With HSE06, we obtain for In6S7 in P21/m a theoretical E_g^dir of 0.69 eV. When In6S7 (P21/m) is measured, the band gap is 0.64 eV (single crystal, electrical conductivity and Hall coefficient against temperature).
Calculations on AlMgO₄Sc in R3m, rhombohedral with r²SCAN+rVV10 yield an average volume per atom of 10.7 Å³/atom.
With Boltzmann equation in the hybrid HSE06, we obtain for MgHfO3 in R-3 (temperature: 300) an orientationally averaged κ_ph at T = 300 K from the BTE with HSE06 force constants of 8.51 W m-1 K-1, a HSE06 lattice thermal conductivity along the least conductive direction at 300 K of 8.30 W m-1 K-1, a κ_L,max/κ_L,min at 300 K (HSE06, BTE) of 1.03, a HSE06-BTE average phonon linewidth normalized by frequency at 300 K of 1.86 % and a wave-like tunneling fraction of κ_L at 300 K from the Boltzmann transport equation with HSE06 of 3.85 %.
With r2SCAN, we obtain for F₇Na₂Nb in C2/c, monoclinic an enthalpy of formation of -3.30 eV per atom.
Calculations on C₄O₃Zr₈ in C2/m, monoclinic with anisotropic Eliashberg theory in r²SCAN yield an anisotropic Eliashberg T_c (r2SCAN) of 3.7 K.
With r²SCAN+U+rVV10, we obtain for LuO₄W in P2/c, monoclinic a largest local moment of 0.39 Bohr magnetons, a J_s of 0.00 T and a lowest energy among non-FM spin configurations, referenced to FM of -2 meV per magnetic atom.
With r2SCAN, we obtain for Lu₃Os in Pnma, orthorhombic a net magnetization of 0.00 Bohr magnetons per atom.
With r2SCAN, we obtain for Zr15VO32 in P1 a wavenumber of the lowest optical phonon at the Γ point of 86 cm⁻¹.